{"formula": "B20 cobalt monosilicide", "case": "dilute limit of Ga doping", "xc": "DFT (LDA)", "solution energy of Ga [eV]": -0.41, "solution enthalpy ΔH_sol of Ga at the solid solubility limit [eV]": 0.12, "Ga solute misfit volume ΔV [Å^3]": 2.6}
{"formula": "Ho₃O₇Sb", "sg": "#63", "xc": "DFT-r2SCAN", "formation energy [eV/atom]": -3.3}
{"formula": "C₆H₆ON₂S₂", "sg": "#4", "xc": "DFT-HSE06", "calculated Eg^dir [eV]": 2.67}
{"formula": "BeHg₃S₄", "sg": "#121", "xc": "r2SCAN+rVV10", "bulk elastic modulus [GPa]": 70}
{"formula": "N₅Zr₄", "sg": "#12", "case": "Al interstitial", "xc": "DFT-r2SCAN", "remark": "with one Zr atom pushed out of its site", "voltage for inserting one aluminum atom [V]": 0.16, "relaxation volume Ω_rel of an interstitial aluminum atom [Å^3]": -5.3}
{"formula": "Cr₃SiTa₂", "sg": "#63", "case": "spin-unpolarized", "xc": "DFT-r2SCAN", "formation energy [eV/atom]": -0.3}
{"formula": "Sc7SbSe5", "sg": "Cmcm", "xc": "a learned potential, on slabs that it relaxed and DFT didn't", "area-weighted surface energy of the Wulff shape (MLIP-relaxed slabs, no DFT relaxation) [J m⁻²]": 0.92, "area fraction of the dominant facet family in the Wulff shape (MLIP-relaxed slabs, no DFT relaxation) [%]": 49, "flatness of the equilibrium crystal shape from slabs relaxed with a machine-learning potential rather than DFT": 1.008, "Wulff shape elongation (MLIP-relaxed slabs, no DFT relaxation)": 1.14, "Wulff shape sphericity (MLIP-relaxed slabs, no DFT relaxation)": 0.89}
{"formula": "Al₄CdSSb₄", "sg": "#160", "xc": "DFT-HSE06", "calculated Eg [eV]": 1.3}
{"formula": "Sb₄Sr₃(101) slab", "sg": "#43", "xc": "r2SCAN+rVV10", "specific surface energy [J m⁻²]": 0.6}
{"formula": "W2Mn3Si", "sg": "P63/mmc", "case": "(11-22) surface", "xc": "DFT-r2SCAN", "work function Φ [eV]": 4.0}
{"formula": "MgAgAs-type LuPtSb", "xc": "DFT-r2SCAN", "atomic volume [Å³/atom]": 23}
{"formula": "barium uranate(IV)", "sg": "#62", "xc": "r2SCAN+rVV10", "density ρ [g/cm3]": 8.23, "energy relative to competing phases [meV per atom]": -27, "cohesive energy [eV/atom]": 6.80, "lab value": "BaUO3 (perovskite type): density = 8.324 g/cm³ (X-ray cell volume)"}
{"formula": "Ca2Ga3", "sg": "Fdd2", "case": "(331) surface", "xc": "DFT-r2SCAN", "remark": "on the second side of (331), with the saddle 0.01 eV below the gas", "DFT-r2SCAN reaction barrier for H₂ dissociation starting from the free molecule and clean surface [eV]": 0}
{"formula": "CuGa₃N₂₀O₅₆", "sg": "#5", "xc": "r2SCAN+rVV10", "formation energy [eV/atom]": -0.4}
{"formula": "BiRuSe", "sg": "P21/c", "xc": "r2SCAN+rVV10", "formation energy [eV/atom]": -0.3}
{"formula": "AlB2-type HfB2", "sg": "P6/mmm", "case": "no spin", "xc": "DFT-r2SCAN", "atomic volume [Å³/atom]": 10, "lab value": "HfB2 (P6/mmm): volume = 9.90 Å³/atom (diffraction)"}
{"formula": "Mg₃NiO₄", "sg": "#221", "xc": "r2SCAN+U", "atomic volume [Å³/atom]": 9}
{"formula": "Pd₄Ti₃", "sg": "#139", "xc": "DFT-r2SCAN", "formation energy [eV/atom]": -0.6}
{"formula": "CuRh₂Ti(100) slab", "sg": "#225", "xc": "r2SCAN+rVV10", "specific surface energy [J m⁻²]": 2.6}
{"formula": "CuIn₅S₄Se₄", "sg": "#216", "xc": "DFT-r2SCAN", "calculated Eg [eV]": 0.3, "lab value": "CuIn5S4Se4 (phase not stated): band gap = 1.3 eV (film, spray-pyrolysed)"}
{"formula": "kesterite Cu2ZnGeS4", "sg": "I-4", "case": "(100) surface", "xc": "DFT-r2SCAN", "remark": "on (100), nearest to Cu and S", "Ea(H₂* dissociation, r2SCAN) [eV]": 0.44, "DFT-r2SCAN reaction barrier for H₂ dissociation starting from the free molecule and clean surface [eV]": 0.207, "r2SCAN TS energy for H₂ dissociation relative to the gas-phase molecule and clean surface [eV]": 0.21}
{"formula": "Ru₃W", "sg": "#194", "case": "dilute limit of Li doping", "xc": "DFT-r2SCAN", "solution energy of Li [eV]": 1.02, "solution enthalpy ΔH_sol of Li at the solid solubility limit [eV]": 1.11, "Li solute misfit volume ΔV [Å^3]": -1.1}
{"formula": "Cu3NbSe2S2", "sg": "Cmm2", "xc": "DFT-HSE06", "calculated Eg^dir [eV]": 2.85, "calculated E_gap with SO coupling [eV]": 2.29}
{"formula": "T2-MgAl2C2", "sg": "P-3m1", "xc": "r2SCAN+rVV10", "formation energy [eV/atom]": -0.2}